We ran SCAN on a neutral boron monovacancy (V_B) (next to 6 B) in boron subphosphide [No. 166] (28-atom cell, P-rich) (remark: doubtful: it includes the strain energy of another functional's geometry) and found that its E_form is 4.80 eV.
We ran PBEsol on C substituting for N (site 1 of 2) in β-Si3N4 [P63/m] (1 in 16) (remark: doubtful) and found that its cell spin magnetic moment is 1 μB.
As measured, Pt2Si (I4/mmm) has a work function of 5.17 eV (photoemission in ultrahigh vacuum). We ran PBE on the (100) facet of diplatinum silicide [No. 139] (3.9 Å film) and found that its WF is 5.35 eV.
We ran HSE06 on the (11-20) surface of B2AsSb [R3m] (8.9 Å film) and found that its computed VBM–CBM gap is 0.97 eV.
We ran PBEsol on titanium incorporated on the zirconium sublattice (Ti_Zr) in ZrMo₂ [No. 141] (under -0.8% of biaxial strain in the (001) plane, 1 in 8) and found that its a-axis lattice constant is 5.282 Å, its unit cell dimension c is 7.552 Å, its average bond length at the dopant site (16 nearest neighbors) is 3.126 Å and its relative change in mean atomic volume is -0.693 %.
When CoNiAl₂ [No. 63] is calculated with MACE-MPA-0 (machine-learned potential), the softest optical mode frequency at q = 0 (negative if unstable) is 130.5 cm^-1.
We ran r²SCAN on nitrogen incorporated on the sulfur sublattice (N_S) in zirconium carbosulfide MAX phase [No. 194] (1 in 8) and found that its substitution energy E_sub is 1.70 eV.
We ran PBE on SnGe₇ [No. 215] and found that its density of states within about 0.4 eV of the Fermi energy is 0.064 states/eV per atom.
When neutral antisite antimony on the indium sublattice (Sb_In) in In₃Sb [No. 221] (32-atom cell) is calculated with LDA, the average outward displacement of the defect's nearest neighbors is 0.000 Å and the largest displacement of a host atom is 0.056 Å.
When the (100) facet of CuInF₄ [No. 12] (10.3 Å film) is calculated with PBEsol, the mean distance to the closest neighbouring atom is 2.026 Å, the separation of the film's two opposite outermost atomic planes is 9.226 Å and the minimum nearest-neighbour distance is 1.855 Å.
When the neutral phosphorus self-interstitial (Pᵢ) in Cd₂PI [No. 156] (36-atom cell) is calculated with LDA, the computed max. energy gap near E_F is 0.301 eV and the computed E_gap (HOMO-LUMO) is 0.000 eV.
We ran LDA on the (112̄0) facet of InGaSb₂ [No. 156] (9.1 Å film) (remark: doubtful: it includes the strain energy of another functional's geometry) and found that its surface energy per unit area is 0.46 J/m^2.